Calculated properties

MgAg2Zn (P4/mmm) was studied in SG4, where its cell volume per atom equals 16 Å³/atom. When MgAg2Zn (Fm-3m) is measured, the volume is 16.78 Å³/atom (diffraction). Within rev-vdW-DF2, Hf4Te3SH4Br4 (R3m) is found to have a cell volume per atom of 20 Å³/atom. Sr2CdAl7 (P-4m2) was studied in PBEsol, where its cell volume per atom equals 22 Å³/atom. Within r2SCAN, TaRu3Si2 (P4/mmm) is found to have a cell volume per atom of 13 Å³/atom. HfNbZr2Ti4As4 (Amm2) was studied in OFR2, where its cell volume per atom equals 17 Å³/atom. Zr3Fe2Rh (P4/mmm) was studied in r2SCAN, where its cell volume per atom equals 17 Å³/atom. Within r2SCAN+D3(BJ), TaNb3SeS11 (Pm) is found to have a cell volume per atom of 19 Å³/atom. NbV5 (P2/m) was studied in PET-OMAD-S (machine-learned potential), where its cell volume per atom equals 14 Å³/atom. Within r2SCAN, MoGe2 (Pnma) is found to have a cell volume per atom of 16 Å³/atom. As measured, it has a volume of 15.65 Å³/atom (diffraction). Zn4SeTe2S (P1) was studied in Stillinger-Weber (force field), where its cell volume per atom equals 25 Å³/atom. BaMnF4 (Cmc21) was studied in r2SCAN (remark: not the ground state), where its cell volume per atom equals 16 Å³/atom. When BaMnF4 (Cmc21) is measured, the volume is 16.13 Å³/atom (296 K, diffraction). Within PET-OMat-S (machine-learned potential), SmPt2Ge2 (P4/nmm) is found to have a cell volume per atom of 19 Å³/atom. Sr2CN2F2 (P-3m1) was studied in LDA, where its cell volume per atom equals 16 Å³/atom. Within PBEsol, BaCa4Zn (P4/mmm) is found to have a cell volume per atom of 37 Å³/atom. AgAu3Sn4Sb4 (P-43m) was studied in optB88-vdW, where its cell volume per atom equals 27 Å³/atom. S (P3221) was studied in r2SCAN+D3(BJ)-ATM+SOC, where its cell volume per atom equals 25 Å³/atom. As measured, S (Fddd) has a volume of 25.76 Å³/atom (298 K, diffraction). La2Pd2PAsO2 (P4mm) was studied in MACE-MPA-0 (machine-learned potential), where its cell volume per atom equals 18 Å³/atom. Zr3Ir2RhGa3 (P-62m) was studied in PET-OMat-S (machine-learned potential), where its cell volume per atom equals 17 Å³/atom. Cd2SnO4 (C2/m) was studied in HSE06, where its cell volume per atom equals 14 Å³/atom. Experiment gives Cd2SnO4 (Pbam) a volume of 12.51 Å³/atom (diffraction). K2HOCl (P21/m) was studied in HSE06, where its cell volume per atom equals 22 Å³/atom. Within LAK, Pd3In (Fmmm) is found to have a cell volume per atom of 17 Å³/atom. Within HSE06, Co2PtRh12 (I4/m) is found to have a cell volume per atom of 14 Å³/atom. Within SG4, A15 Ta3Au is found to have a cell volume per atom of 17 Å³/atom. Experimentally, Ta3Au (Pm-3n) has a volume of 17.78 Å³/atom (diffraction). Within HSE06, RuRhNi2Cu8 (I4/mmm) (remark: doubtful) is found to have a cell volume per atom of 12 Å³/atom. Within r2SCAN, HfTi2N3 (C2/m) is found to have a cell volume per atom of 10 Å³/atom. Ni10PbSiAs2 (I4/mmm) was studied in HSEsol, where its cell volume per atom equals 12 Å³/atom. Within PBEsol, Ca4GeTeSe4 (I4/m) is found to have a cell volume per atom of 26 Å³/atom. AgCu2Al3In (Amm2) was studied in PET-OMat-S (machine-learned potential), where its cell volume per atom equals 16 Å³/atom. Within r2SCAN, Zr4Ta2C5 (C2/m) is found to have a cell volume per atom of 13 Å³/atom. Within PET-OMat-S (machine-learned potential), Sc5SbTe4 (I4/m) is found to have a cell volume per atom of 26 Å³/atom. Within PET-OMat-S (machine-learned potential), Ba2In (Pnma) is found to have a cell volume per atom of 45 Å³/atom. Ba4PBr5 (Immm) was studied in PBEsol, where its cell volume per atom equals 39 Å³/atom.